* YAgF4 (R-3m): DFT-PBE lattice parameter along the a axis 3.969 Å, unit cell dimension c 20.12 Å
* BeGeAs2 (R3m), (11-20) surface, 3.9 Å film: DFT-PBE mean nearest-neighbor separation 2.268 Å, slab thickness between the outermost nuclei 2.401 Å, smallest interatomic separation 2.202 Å
* dilithium cyanamide (I4/mmm, No. 139): DFT-PBE lattice parameter along the a axis 3.702 Å, unit cell dimension c 8.724 Å [experiment: a = 3.687, c = 8.668 Å (X-ray diffraction)]
* NbWS4 (Cm, No. 8): MACE-MPA-0 (machine-learned potential) (remark: doubtful: it includes the strain energy of another functional's geometry) formation enthalpy -0.89 eV per atom